| formula | space group | case | measured | method | remark | result |
|---|---|---|---|---|---|---|
| wurtzite AlN | P63mc | -1.5% biaxial strain in the (0001) plane | AlN (F-43m): highest zone-centre phonon 646 cm⁻¹ (film, infrared spectroscopic ellipsometry) | PBE | without LO-TO splitting | highest-frequency Γ mode without LO–TO splitting 720 cm-1 |
| Ni2Lu Laves phase | - | uniaxially strained by -1.6% along [001] | - | PBE | - | electronic density of states near the Fermi level (within about 0.2 eV) 0.674 states/eV per atom; E_strain 1.461 meV/atom; applied uniaxial stress (σ > 0 for tension) -1.785 GPa |